DFT results

tetragonal Ce2SbO2 (space group I4/mmm) by DFT-r2SCAN → volume 20.6 Å³ per atom; vs expt.: volume = 22.05 Å³/atom (diffraction)
orthorhombic BeYB4 (space group Cmmm) by DFT-r2SCAN → density 4.13 g/cm³, energy above competing phases 78 meV/atom, cohesive energy 5.92 eV/atom, states at Fermi level 0.11 per eV per atom
Rb2BeTiO4 (space group C2221) by DFT-HSE06 → calculated least direct gap 5.68 eV
Sr2NiReO6 (space group I4/m) by r2SCAN+U+rVV10 → formation energy -2.42 eV per atom
rhombohedral Ta2Ti5Be3N9 (space group R3m) by DFT-r2SCAN → volume 9.1 Å³ per atom
orthorhombic Rb2ZrO3 (rubidium zirconate) (space group Cmcm) by r2SCAN+rVV10 → volume 19.2 Å³ per atom
hexagonal Al3W2Ta3B (space group P63/mcm) by DFT-PBE → volume 15.2 Å³ per atom
orthorhombic KAs (space group P212121) by DFT-r2SCAN → magnetic moment 0.00 μB per atom
trigonal HgLu2Te4 (space group P-3m1) by DFT-HSE06 → calculated band gap 0.59 eV
monoclinic Co2LiO3 (space group C2/m) by r2SCAN+U → magnetic moment 0.00 μB per atom
cubic MnPt (platinum manganese) (space group Pm-3m) by DFT-r2SCAN → density 14.01 g/cm³, cohesive energy 5.05 eV/atom, states at Fermi level 0.412 per eV per atom
tetragonal MnLiP (space group P42/mmc) by r2SCAN+rVV10 → magnetic moment 0.00 μB per atom
trigonal MgMoO4 (magnesium molybdate) (space group P3121) by r2SCAN+U → density 2.57 g/cm³
Gd3Ni2 (space group C2/m) by DFT-r2SCAN → magnetic moment 4.61 μB per atom; vs expt.: net moment = 4.2 μB/atom (at 5 K, by magnetisation, on a polycrystal)
monoclinic GaSe (gallium selenide) (space group C2/m) by HSE06+D3 → calculated band gap 2.31 eV; vs expt.: GaSe (phase not stated): band gap = 2.05 eV (298 K)
tetragonal LaOBr (lanthanum oxybromide) (space group P4/nmm) by DFT-PBE → magnetic moment 0.00 μB per atom
cubic ScMgCsF6 (space group F-43m) by DFT-r2SCAN → density 3.77 g/cm³, cohesive energy 5.09 eV/atom
Ag2TcF6 (space group P42/mnm) by DFT-r2SCAN → density 4.95 g/cm³, energy above competing phases -50 meV/atom, cohesive energy 3.84 eV/atom
tetragonal AlNaPo2 (space group I4/mcm) by HSEsol → volume 30.4 Å³ per atom
tetragonal CCl4 (carbon tetrachloride) (space group I-42m) by r2SCAN+rVV10 → density 2.09 g/cm³, energy above competing phases -30 meV/atom, cohesive energy 2.90 eV/atom
tetragonal Sn2Ni2La (space group I4/mmm) by DFT-r2SCAN → density 8.08 g/cm³, energy above competing phases 110 meV/atom, cohesive energy 4.42 eV/atom, states at Fermi level 0.59 per eV per atom
tetragonal MoVBr6 (space group P42/m) by r2SCAN+U+rVV10 → spin polarisation of a current along its best direction 0.0 %, largest altermagnetic splitting 0.00 eV, mean altermagnetic splitting 0.000 eV, lead of the best altermagnetic order over the best other -1.8 meV per magnetic atom
orthorhombic UCaF5 (space group P212121) by DFT-r2SCAN → formation energy -4.02 eV per atom
phenakite-type Be2GeO4 by DFT-r2SCAN → volume 9.4 Å³ per atom